{"formula": "B2 GaCo", "case": "biaxially strained by +3% in the (111) plane, cell otherwise fixed", "xc": "MACE-MPA-0 (machine-learned potential)", "remark": "without LO-TO splitting", "highest Γ-point phonon frequency [1/cm]": 197}
{"formula": "Mn2Bi", "sg": "P4/nmm", "xc": "PBEsol", "remark": "not the ground state; without LO-TO splitting", "highest Γ-point phonon frequency [1/cm]": 229}
{"formula": "cubic InRuBa2O6", "sg": "Fm-3m, cubic", "xc": "HSE06", "remark": "not the ground state", "min. optical phonon freq. at Γ (imag. as negative) [1/cm]": 72.20}
{"formula": "tetragonal MoW4Nb3", "sg": "P4/mmm, tetragonal", "xc": "r²SCAN", "electronic density of states near the Fermi level (within about 0.2 eV) [states/eV per atom]": 0.470}
{"formula": "orthorhombic V2Ni2ZnO8", "sg": "Cmce, orthorhombic", "xc": "r²SCAN", "remark": "doubtful", "effective mass of electrons [m0]": 4.86}
{"formula": "orthorhombic copper germanium telluride", "sg": "Imm2, orthorhombic", "case": "ε_[001] = -2.25%, uniaxial", "xc": "PBEsol", "min. optical phonon freq. at Γ (imag. as negative) [1/cm]": 45.51}
{"formula": "rhombohedral Al3InP2As2", "sg": "R3m, rhombohedral", "case": "+2% biaxial strain parallel to (0001)", "xc": "PBEsol", "remark": "without LO-TO splitting", "highest Γ-point phonon frequency [1/cm]": 437}
{"formula": "TiWAl", "sg": "Fmm2", "xc": "MACE-MPA-0 (machine-learned potential)", "Hill shear modulus [GPa]": 60.67, "Young's modulus (Voigt–Reuss–Hill average) [GPa]": 161.5, "Poisson's ratio from the Hill-averaged bulk and shear moduli": 0.331, "vL (polycrystal) [km s⁻¹]": 5.178, "transverse acoustic velocity vT in polycrystalline form [km s⁻¹]": 2.600, "Debye temperature from elastic wave velocities [K]": 344.9}
{"formula": "tetragonal InScAg2S4", "sg": "I-4, tetragonal", "case": "[001]–[100] shear strain: +1.2%", "xc": "PET-MAD-S 1.6 (machine-learned potential)", "E_strain [meV/atom]": 0.208, "shearing stress [GPa]": 0.204}
{"formula": "rhombohedral Zn4SeTe3", "sg": "R-3m, rhombohedral", "xc": "SevenNet-0 (machine-learned potential)", "V/N [Å³ per atom]": 22.7}
{"formula": "trigonal SnAlSe3", "sg": "P-31m, trigonal", "case": "constrained to the InSnSe3 lattice", "xc": "HSE06+D3(BJ)", "calculated energy gap [eV]": 0.63}
{"formula": "tetragonal SnSrK2S4", "sg": "I-42m, tetragonal", "xc": "PBEsol", "effective mass of electrons [m0]": 0.36}
{"formula": "hexagonal AuBa", "sg": "P6_3/mmc, hexagonal", "xc": "LDA", "V/N [Å³ per atom]": 37.3, "experimental value": "AuBa (Pnma): volume = 32.83 Å³/atom (diffraction)"}
{"formula": "monoclinic Al2Cu2Te3S", "sg": "C2, monoclinic", "xc": "HSE06", "calculated energy gap [eV]": 2.10}
{"formula": "tetragonal Al6PdCa", "sg": "P4/mmm, tetragonal", "xc": "PBEsol", "remark": "without LO-TO splitting", "highest Γ-point phonon frequency [1/cm]": 401}
{"formula": "Hf2Sn3S10", "sg": "P-3m1", "xc": "rVV10", "remark": "without LO-TO splitting", "highest Γ-point phonon frequency [1/cm]": 337}
{"formula": "trigonal Hg2Cd3MgS6", "sg": "P3m1, trigonal", "case": "ε_[11-20] = -0.8%, uniaxial", "xc": "r²SCAN", "remark": "without LO-TO splitting", "highest Γ-point phonon frequency [1/cm]": 366}
{"formula": "AuBiOTe", "sg": "Cmme", "case": "at 1.5 GPa", "xc": "HSE06", "calculated min. direct gap [eV]": 0.725}
{"formula": "tetragonal Al2NiRh", "sg": "P4/mmm, tetragonal", "xc": "PBEsol", "elastic stiffness constant C13 [GPa]": 161.5, "elastic stiffness constant C33 [GPa]": 246.8, "elastic stiffness constant C44 [GPa]": 123.0, "ħω_p (directional average) [eV]": 5.314, "bare in-plane plasma frequency ωp,ab [eV]": 5.394, "c-axis Drude plasma frequency [eV]": 5.150}
{"formula": "ScGaWO6", "sg": "P-31c", "xc": "HSE06", "remark": "without LO-TO splitting", "highest Γ-point phonon frequency [1/cm]": 841}
{"formula": "tetragonal AlCuMg2Se4", "sg": "I-42m, tetragonal", "case": "-3% biaxial strain parallel to (100)", "xc": "r²SCAN", "remark": "without LO-TO splitting", "highest Γ-point phonon frequency [1/cm]": 361}
{"formula": "monoclinic K2C4N4IBr", "sg": "C2/m, monoclinic", "xc": "HSE06", "remark": "doubtful: it includes the strain energy of another functional's geometry", "excess enthalpy over a mechanical mixture of C2/m KC2N2I and C2/m KC2N2Br [meV/atom]": 0.602}
{"formula": "orthorhombic CrLaSi2", "sg": "Cmcm, orthorhombic", "xc": "r²SCAN", "remark": "not the ground state", "E_form [eV atom⁻¹]": -0.54}
{"formula": "tetragonal TlCr2", "sg": "I4/mmm, tetragonal", "xc": "PET-OMat-S (machine-learned potential)", "K0 [GPa]": 93}